Q: What does r²SCAN give for YHf2NbC2N2 in R-3m?
A: The volume is 12.4 Å³ per atom.

Task: estimate the HSE06 result for BiInS in C2/m.
Answer: calculated band gap 0.79 eV

Task: estimate the r2SCAN+U result for KFeSiO4 in Cc.
Answer: volume 15.2 Å³ per atom

Task: estimate the r²SCAN result for In(CN2)F in Cmmm.
Answer: volume 14.7 Å³ per atom

Task: estimate the HSE06 result for K5SbH3I in P4mm.
Answer: calculated band gap 2.39 eV

Task: estimate the RPBE result for the (110) surface of CrV2O4 in I41/amd (slab: large) (remark: relaxed again to a c axis 11% longer than its try's).
Answer: adsorption energy of H by RPBE 0.10 eV

Task: estimate the r²SCAN result for Ba2IrNbO6 in Fm-3m.
Answer: volume 13.3 Å³ per atom

Q: What does r²SCAN give for FeNi3 in Cmmm?
A: The net moment is 1.28 μB per atom.
When FeNi3 (Cu3Au type, Pm-3m) is measured, the saturation moment per atom is 1.2 μB (ordered, approximate).

Q: What does r²SCAN give for the (001) surface of GdY16ScGa6O36 in Cm?
A: The surface energy is 1.46 J/m².

Task: estimate the BEEF-vdW, on RPBE's structures result for an IrCu2Zn(001) slab in C2/m, No. 12 (slab: large).
Answer: adsorption energy of O by BEEF-vdW 0.35 eV, adsorption energy of CO by BEEF-vdW -0.68 eV and adsorption energy of O less that of CO by BEEF-vdW 1.04 eV

Task: estimate the r²SCAN result for the (111) surface of LiScNbAl in F-43m.
Answer: surface energy 1.49 J/m²

Task: estimate the r²SCAN result for NaCa3SiS3 in P-42m, No. 111.
Answer: shear modulus 30 GPa and Young's modulus 73 GPa

Task: estimate the r²SCAN result for Ba3CaIr2O9 in P63/mmc, No. 194.
Answer: volume 14.6 Å³ per atom

Task: estimate the r2SCAN+rVV10 result for the (001) surface of RaB2O4 in Pbcn.
Answer: surface energy 0.36 J/m²

Q: What does r2SCAN+U give for barium molybdate(VI) in Pnma, No. 62 (remark: without LO-TO splitting)?
A: The top optical phonon is 928 cm⁻¹.
In the lab, BaMoO4 (I41/a) shows a highest zone-centre phonon of 892 cm⁻¹ (spontaneous Raman).

Q: What does r²SCAN give for Li2HgSiTe2S2 in C2, No. 5?
A: The volume is 25.1 Å³ per atom.

Q: What does r²SCAN give for KBa14GdSc16O40 in Pm?
A: The volume is 15.5 Å³ per atom.

Task: estimate the HSEsol result for NaBaZrSbO6 in P4/nmm, No. 129.
Answer: net moment 0.00 μB per atom

Q: What does r2SCANh give for CuV2O5 in P-1, No. 2 (remark: the magnetic order is undecided)?
A: The net moment is 0.12 μB per atom.

Q: What does r²SCAN give for KCa2Ni2Ru4P6 in I4/mmm, No. 139?
A: The net moment is 0.00 μB per atom.

Q: What does HSE06 give for LiGaNb2O4 in P63/mmc, No. 194?
A: The density is 6.32 g/cm³ and the energy above competing phases is 54 meV/atom.

Q: What does r2SCAN+U give for Ni3MnO4 in I4/mmm, No. 139?
A: The shear modulus is 95 GPa and the Young's modulus is 245 GPa.

Task: estimate the r²SCAN result for TlBaZr2O6 in Fm-3m.
Answer: volume 14.6 Å³ per atom

Q: What does r²SCAN give for Be2Si2C3 in P-4m2, No. 115?
A: The bulk modulus is 220 GPa.